Calculated properties

InGa3PAs3 (Pm, monoclinic), -1.5% axial strain in the [010] direction; DFT-PBEsol; maximum first-shell In–neighbour separation r_max 2.582 angstrom; average transverse strain 0.361 %
Cd2ZnSeTe2 (P3m1), -0.75% biaxial strain in the (0001) plane; PET-OMAD-S (machine-learned potential) (remark: without LO-TO splitting); highest phonon wavenumber at q = 0 (without LO–TO splitting) 191 cm⁻¹
SnMoTeO8 (P3m1, trigonal); PBE+D3(BJ); wavenumber of the lowest-lying optical phonon at the Brillouin zone centre (negative if imaginary) -93.21 cm⁻¹; ε∞ (isotropic average) 3.718
zinc-blende indium monophosphide, biaxially strained by -3% in the (001) plane; DFT (LDA); wavenumber of the lowest-lying optical phonon at the Brillouin zone centre (negative if imaginary) 313.8 cm⁻¹
Ti3C2Ge (P63/mmc, hexagonal), biaxially strained by +1.2% in the (0001) plane; PET-OMAD-S (machine-learned potential); average volume per atom 12.2 Å³/atom
Ga6P2AsSb3 (Pm, monoclinic), biaxially strained by -2.4% in the (001) plane; PET-MAD-S 1.6 (machine-learned potential); average volume per atom 23.9 Å³/atom
Y2NP (R-3m, rhombohedral), +0.8% axial strain in the [1-100] direction; PET-OMAD-S (machine-learned potential); average volume per atom 17.9 Å³/atom
Ti2SiGe (C2/m, monoclinic), biaxially strained by -1.2% in the (010) plane; r2SCAN+rVV10; density of states within about 0.2 eV of the Fermi energy 0.466 states/eV per atom
LiSbO2 (P4mm, tetragonal), ε = +1.6% along [110], all other strain components zero; rev-vdW-DF2 (remark: without LO-TO splitting); highest phonon wavenumber at q = 0 (without LO–TO splitting) 512 cm⁻¹
W3Nb3PtAg (Pmmm, orthorhombic); DFT-PBEsol; density of states within about 0.2 eV of the Fermi energy 0.968 states/eV per atom; modulus of rigidity (Hill average) 60.49 GPa; Hill Young's modulus EH 167.5 GPa; Poisson's ratio νH in the Hill approximation 0.385; polycrystalline longitudinal elastic wave velocity vl 4.735 km s⁻¹; vt (polycrystal) 2.050 km s⁻¹
SrMn2As2 (P-3m1, trigonal), biaxially strained by -1% in the (0001) plane; PET-OMat-S (machine-learned potential) (remark: not the ground state); E(ε) − E(0) 0.897 meV per atom; mean in-plane normal stress in the tension-positive convention -0.668 GPa
NaSnP (P63mc); DFT-PBE; hole effective mass mh* harmonically averaged over directions 0.447 m₀
Au2SiP2 (Cmcm, orthorhombic), under 4.5 GPa; DFT (r2SCAN); theoretical Eg 0.00 eV
carbon (C), two-dimensional structure, +1.6% in-plane biaxial strain; DFT-PBEsol; E(ε) − E(0) 16.04 meV per atom; mean normal membrane stress (tension positive) 6.244 N/m
NaLi2MnF6 (P21/c, monoclinic); PBE+U; average volume per atom 11.6 Å³/atom
HfTiB2 (Pmn21); DFT (r2SCAN); density of states within about 0.2 eV of the Fermi energy 0.449 states/eV per atom
Mg3ZnO4 (Pm-3m, cubic), applied [001]–[110] shear of +2.25%; GW (G0W0 from PBEsol); theoretical lowest direct bandgap 5.442 eV
CoNiGe2 (Pmn21, orthorhombic); DFT-PBE; theoretical Eg 0.00 eV
Pb2GeSi (C2/m, monoclinic), at the lattice parameters of Sn2GeSi; DFT-PBE; density of states within about 0.2 eV of the Fermi energy 0.235 states/eV per atom
sillimanite (Al2SiO5), biaxially strained by +0.8% in the (100) plane; HSE06@PBE; theoretical Eg 6.99 eV; vs measured: unstrained Al2SiO5 (Pnma): band gap = 9.1 eV (single crystal, XPS valence edge plus core-level electron energy loss onset)
GeSn5N8 (Pm, monoclinic), biaxially strained by +3% in the (001) plane; PW91 (remark: doubtful: it includes the strain energy of another functional's geometry); E(ε) − E(0) 9.722 meV per atom
RuCoAl2 (P4/mmm); DFT-PBEsol; density of states within about 0.2 eV of the Fermi energy 0.551 states/eV per atom; average band velocity magnitude at EF 4.036 10⁵ m/s; modulus of rigidity (Hill average) 117.7 GPa; Hill Young's modulus EH 296.1 GPa; stiffness matrix element C11 323.2 GPa; stiffness matrix element C12 134.9 GPa
GST-124 (GeSb2Te4), two-dimensional structure; hybrid DFT (HSE06); theoretical Eg 0.97 eV
Al3InN4 (Pm-3m, cubic), -1% axial strain in the [110] direction; DFT (LDA); wavenumber of the lowest-lying optical phonon at the Brillouin zone centre (negative if imaginary) 180.7 cm⁻¹